Simulation summary

| crystal | symmetry | system | functional | result | measured |
|---|---|---|---|---|---|
| orthorhombic HfTi3O8 | No. 71 | - | DFT-HSE06 | calculated band gap 3.5 eV | - |
| monoclinic Cd10SSe9 | No. 8 | under +1.5% shear between [010] and [100] | DFT-r2SCAN | mean electron mass 0.10 m_e | - |
| BiVBr6 | - | atomically thin sheet | DFT-PBEsol | electron affinity 5.4 eV | - |
| tetragonal CsRbPb2I6 | No. 123 | at p = 1.5 GPa | DFT-PBEsol | lattice constant a 6.105 Å; lattice constant c 12.21 Å; density 5.086 g/cm³; mean distance to the nearest neighbour 3.301 Å; shortest distance from Rb to its first shell of neighbours 4.271 Å; longest distance from Rb to its first shell of neighbours 4.317 Å | - |
| monoclinic Ga4PAsSb2 | No. 8 | under biaxial strain of -1% in the (001) plane | DFT-PBE | longest distance from P to its first shell of neighbours 2.458 Å; strain normal to the (001) plane 0.692 % | - |
| hexagonal Laves phase TiFe2 | - | - | EAM (force field) | volume 13 Å³/atom | volume = 12.89 Å³/atom (diffraction) |
| L11 PdPt | No. 166 | under +4.5% shear between [11-20] and [0001] | vdW-DF-C09 | density of states within about 0.2 eV of the Fermi level 1.733 states/eV per atom; mean Fermi velocity 3.589 10⁵ m/s | - |
| MgZnSi2O6 | C2/c | +1.5% shear strain between [100] and [010] | DFT-r2SCAN | mean distance to the nearest neighbour 1.695 Å; shortest distance from Zn to its first shell of neighbours 1.936 Å; longest distance from Zn to its first shell of neighbours 2.043 Å | - |